DFT results

With HSE06, we obtain for Ba3Al2Sb4 in C2/c a total magnetic moment per atom of 0.00 Bohr magnetons per atom. With r2SCAN+U, we obtain for tetragonal LiLaCu2O4 in I4/mmm a ΔEf of -1.87 eV/atom. With r2SCAN+rVV10, we obtain for tetragonal LaOsGe3 in I4mm a bulk modulus B0 of 112 GPa. With r2SCAN, we obtain for triclinic Ca2Zr7O16 in P-1 a total (electronic + ionic) dielectric constant of 23.0. With r2SCAN, we obtain for the (331) surface of cubic ZrRuTe in F-43m (remark: may be polar) a surface formation energy of 1.57 J m⁻². With r2SCAN, we obtain for the (21-30) surface of hexagonal BeTe in P63mc a surface formation energy of 0.46 J m⁻². Experiment gives Mn2Sn (P63/mmc) a saturation moment per atom of 0.9 μB. Calculations on trigonal Mn2Sn in P31m with r2SCAN yield a total magnetic moment per atom of 0.00 Bohr magnetons per atom. Calculations on hexagonal MgSi8C8 in P-6m2 with PBEsol yield a total magnetic moment per atom of 0.00 Bohr magnetons per atom. With B3LYP, we obtain for orthorhombic Li2Ti3Pt2AuAl3 in Imm2 a total magnetic moment per atom of 0.00 Bohr magnetons per atom. Calculations on CaHfSb in P4/nmm (spin-orbit: if heavy) with Ziman's formula (on r2SCAN's electron-phonon coupling, with PBEsol's spin-orbit correction) yield a temperature coefficient of the phonon-limited resistivity at 300 K (r2SCAN, with any spin-orbit correction) of 0.349 % per K. Calculations on orthorhombic Lu2CrTh3O12 in Cmme (temperature: 300) with HSE06 yield a largest principal value of the lattice thermal conductivity tensor at 300 K (HSE06, phonon BTE) of 7.67 W/m-K, an isotopically pure mean κL at 300 K (HSE06, BTE) of 5.85 W/m-K, a τ_4ph⁻¹/τ_tot⁻¹ for heat-carrying phonons at T = 300 K (HSE06, Boltzmann equation) of 7.8 %, a Λ50 at 300 K (phonon BTE, HSE06) of 15.5 nm, a lattice contribution to the a-axis thermal conductivity at 300 K (HSE06 + BTE) of 7.24 W/m-K and a lattice thermal conductivity along the b axis at 300 K from the Boltzmann transport equation with HSE06 of 7.67 W/m-K. With Boltzmann equation in r2SCAN+U, with Zn's mass set to 24.3, we obtain for Zn2Mo3O8 in P63mc (temperature: 300, mass of: Zn, mass: 24.3) an orientation-averaged phonon thermal conductivity at 300 K from the Boltzmann transport equation using r²SCAN+U and a modified mass for one element of 12.20 W/m-K, a largest principal value of the r2SCAN+U BTE lattice thermal conductivity tensor at 300 K after mass substitution on one element of 14.53 W/m-K, a κ_lat along the lowest-conductivity axis (T = 300 K, BTE, r²SCAN+U, mass of one atomic species changed) of 7.54 W/m-K, a ratio of κph in the most conductive direction to that in the least conductive at 300 K with one element assigned a different mass (BTE, r2SCAN with Hubbard U) of 1.93, a mean lattice thermal conductivity κl at 300 K with all elements monoisotopic and one assigned a different mass (Boltzmann transport, r2SCAN with a Hubbard U) of 12.64 W/m-K and an average frequency-normalised phonon broadening at 300 K from Boltzmann transport in r2SCAN+U with a modified mass for one element of 1.10 %. Calculations on the (11-1) surface of monoclinic Si2Te3 in Cm with r2SCAN yield a surface formation energy of 0.21 J m⁻². With Boltzmann equation in r2SCAN+U, we obtain for scheelite-type BaMoO4 in I41/a a fraction of the lattice thermal conductivity from wave-like tunneling at 300 K in r2SCAN with a Hubbard U correction of 9 %, a lattice thermal conductivity anisotropy κ_max/κ_min at 300 K (r2SCAN+U, BTE) of 1.23, a minimum over directions of the lattice thermal conductivity κl at 300 K from Boltzmann transport using r2SCAN with a Hubbard U correction of 2.29 W/m-K, a mean phonon Γ/ω (r2SCAN+U, 300 K) of 2.3 % and an average lattice thermal conductivity at 300 K from the Boltzmann transport equation with r2SCAN+U of 2.63 W/m-K. With r2SCAN, we obtain for the (10-10) surface of hexagonal Er3Ru4Al12 in P63/mmc a surface formation energy of 1.63 J m⁻². Measurements on As (R-3m) find a bulk modulus of 41.2 GPa (single crystal, single-crystal X-ray diffraction in helium at room temperature). With r2SCAN+D4, we obtain for As in Cmce a bulk modulus B0 of 31 GPa. With r2SCAN, we obtain for cubic AcAlO3 in Pm-3m a modulus of rigidity (G) of 135 GPa and a Young's modulus of 331 GPa. Calculations on Na2N2O3 in P-1 with r2SCAN+rVV10 yield a bulk modulus B0 of 44 GPa. Calculations on Au10Ga2Al33N35 in P3m1 with r2SCAN yield a ΔEf of -1.32 eV/atom. With r2SCAN, we obtain for orthorhombic Li2CuVS4 in Pma2 a mass density of 2.28 g/cm^3, an energy relative to competing phases of 5 meV/atom and a cohesive energy (E_coh) of 4.02 eV/atom. Calculations on CsNdO2 in P63/mmc with r2SCAN+rVV10 yield a modulus of rigidity (G) of 39 GPa and a Young's modulus of 100 GPa. With HSE06, we obtain for trigonal Rb2Pd3PtSe6 in P-3m1 a calculated energy gap of 1.89 eV. With r2SCAN+rVV10, we obtain for orthorhombic Ta2Re4B3 in Ima2 a bulk modulus B0 of 352 GPa. With r2SCAN, we obtain for the (11-23) surface of Hf3O in R-3c a surface formation energy of 1.99 J m⁻². Calculations on rhombohedral Na6(XeO6)(O2) in R-3 with HSE06 yield a calculated minimum direct band gap of 0.95 eV. Calculations on monoclinic Zr3TiN4 in C2/m with r2SCAN yield a total magnetic moment per atom of 0.00 Bohr magnetons per atom. With r2SCAN, we obtain for monoclinic Be2TaN3 in Cc a ΔEf of -1.21 eV/atom. Calculations on monoclinic NiV(PO4)2 in P21/m with r2SCAN+U yield a bulk modulus B0 of 73 GPa. Calculations on trigonal Co4Ga2O9 in P-3c1 with HSE06 yield a calculated energy gap of 3.60 eV. Calculations on CaLaY2 in R-3m with r2SCAN (remark: the magnetic order is undecided) yield a maximum local moment m_max of 0.14 μ_B, a saturation magnetic polarisation Js of 0.04 T and a spin polarization ratio at the Fermi energy (absolute value) of 24 %. Calculations on tetragonal Cu3Be2Zn in P4/mmm with r2SCAN yield a total magnetic moment per atom of 0.00 Bohr magnetons per atom. Calculations on cubic ThCoSb in F-43m (temperature: 900, bands: hse06, carriers: holes, doping: 19) with strained cells' levels (r2SCAN, without spin-orbit coupling) yield a deformation potential E_def of the valence band of 1.6 eV.